tetragonal SnZrPb2O6 (P4mm) by PBEsol -> calculated E_gap 2.31 eV
Sb2Se2Te (R3m), sheet, 1 layer by HSE06 -> calculated minimum direct band gap 1.292 eV
wurtzite InN (P63mc) by r2SCAN (remark: doubtful: so small a gap may close between the k-points) -> calculated E_gap 0.08 eV [observed: band gap = 0.69 eV]
(10-10)-oriented hexagonal GaNiTi surface (P-62m), 5.8 Å thick film by r2SCAN -> DOS within ~0.2 eV of EF 0.945 states/eV per atom
FeCoSi4 (R-3m), Al substituting for Fe, 1 in 4 by LDA (remark: doubtful: it includes the strain energy of another functional's geometry) -> substitutional energy 1.54 eV
rhombohedral In4NP2As (R3m), neutral In-site vacancy (V_{In}) (next to 1 N), cell size N_atoms = 32 by PBE -> largest host-atom relaxation distance 0.272 Å
B2 CoBe by PBEsol -> DOS within ~0.2 eV of EF 0.930 states/eV per atom, average Fermi velocity 3.580 10⁵ m/s, spin polarization near the Fermi level -51.13 %, maximum spin magnetic moment on a single atom 0.408 μ_B
bcc Cr by PET-MAD-S 1.6 (machine-learned potential) -> volume 11.4 Å³ per atom [observed: volume = 11.99 Å³/atom (diffraction)]
hexagonal WTaS2Se2 (P-6m2), N replacing S (N_{S}), 1/8 substitution by PET-OMAD-S (machine-learned potential) (remark: doubtful: it includes the strain energy of another functional's geometry) -> substitutional energy 1.60 eV
monoclinic ordered Sn0.6Ge0.4 (Cm), neutral Sn-site vacancy (V_{Sn}) (site 2 of 6), 30-atom host supercell, Ge-rich regime by PBEsol -> ΔEf 1.07 eV
GaAlPSb (Pmm2), neutral Cu interstitial, 32-atom cell, from the pure elements by PBE (remark: doubtful: it includes the strain energy of another functional's geometry) -> ΔEf 1.66 eV
hexagonal Cu3Zn2Sr (P6/mmm) by PBEsol -> volumetric mass density 6.962 g/cm^3, mean nearest-neighbor separation 2.610 Å, a-axis length 5.307 Å, length of lattice vector c 3.999 Å, average distance from Cu to its 6 nearest neighbors 2.564 Å, average distance from Zn to its 6 nearest neighbors 2.519 Å
Ta2NbN3 (Amm2), (010) surface, 4.4 Å film by PBEsol -> mean nearest-neighbor separation 2.102 Å, slab thickness d between the centres of the outermost atoms 2.772 Å, shortest interatomic contact 2.047 Å
(100)-oriented orthorhombic ordered Ga0.2Al0.8As surface (Imm2), 6.0 Å thick film by LDA -> ionization energy 5.48 eV
cubic Cs3Sb (Fm-3m) by PBE -> volume 51.1 Å³ per atom
orthorhombic ordered Ge0.5Si0.5O2 (Cmmm) by MACE-MPA-0 (machine-learned potential) -> volume 8.9 Å³ per atom